First-principles data

We ran DFT (LDA) on Sn3P4 (P63/m) (remark: without LO-TO splitting) and found that its highest Γ-point phonon frequency is 380 cm-1. We ran DFT (PBE) on tetragonal LaNi<sub>2</sub>Si<sub>2</sub> (I4/mmm, #139) (remark: without LO-TO splitting) and found that its highest Γ-point phonon frequency is 324 cm-1. We ran SevenNet-0 (machine-learned potential) on rhombohedral Cu<sub>2</sub>SnGeO<sub>6</sub> (R3, #146) (remark: without LO-TO splitting) and found that its highest Γ-point phonon frequency is 569 cm-1. When HfMoN2 (P-6m2) is calculated with DFT (PBEsol) (remark: without LO-TO splitting), the highest Γ-point phonon frequency is 539 cm-1. When rhombohedral ZrTa (R-3m, #166) is calculated with MACE-MPA-0 (machine-learned potential) (remark: without LO-TO splitting), the highest Γ-point phonon frequency is 79 cm-1. We ran PET-MAD-S 1.6 (machine-learned potential) on a nanosheet of TaSnSe<sub>4</sub> (remark: without LO-TO splitting) and found that its highest Γ-point phonon frequency is 228 cm-1. When tetragonal VZn<sub>2</sub>Al (P4/mmm, #123) (-2% isotropic strain within the (100) plane) is calculated with PET-MAD-S 1.6 (machine-learned potential) (remark: without LO-TO splitting), the highest Γ-point phonon frequency is 360 cm-1. When zinc-blende CdTe (F-43m) (+3% biaxial strain in the (111) plane, other dimensions held) is calculated with bond-order (force field) (remark: without LO-TO splitting), the highest Γ-point phonon frequency is 173 cm-1. In the lab, unstrained CdTe (F-43m) shows a highest zone-centre phonon of 141 cm⁻¹ (Raman scattering). When tetragonal Al<sub>2</sub>AsN (P4/mmm, #123) (-1.5% strain applied along the [100] axis) is calculated with PET-MAD-S 1.6 (machine-learned potential) (remark: without LO-TO splitting), the highest Γ-point phonon frequency is 505 cm-1. When trigonal HfSSe (P3m1, #156) is calculated with PBE+D3(BJ) (remark: without LO-TO splitting), the highest Γ-point phonon frequency is 304 cm-1. We ran DFT (PBEsol) on rhombohedral Al<sub>2</sub>PAs (R3m, #160) (+2% isotropic strain within the (0001) plane) (remark: without LO-TO splitting) and found that its highest Γ-point phonon frequency is 410 cm-1. We ran SevenNet-l3i5 (machine-learned potential) on tetragonal Mn<sub>6</sub>RuPtC<sub>2</sub> (P4/mmm, #123) (remark: without LO-TO splitting) and found that its highest Γ-point phonon frequency is 866 cm-1.